DFT results

Compound; Space group; System; Method; Volume [Å^3/atom]; measured
rock-salt BaS; Fm-3m; -0.5% biaxial strain in the (001) plane; PET-OMAD-S (machine-learned potential); 32; unstrained BaS (Fm-3m): volume 32.58 Å³/atom (diffraction)
CuPt-ordered InGaP2; No. 160; -; PW91; 24; -
hexagonal ZnTe; No. 186; at 4.5 GPa; DFT (PBEsol); 26; ZnTe (P63mc) at ambient pressure: volume 27.59 Å³/atom (diffraction)
CdHgSeTe; No. 156; -; DFT-LDA; 30; -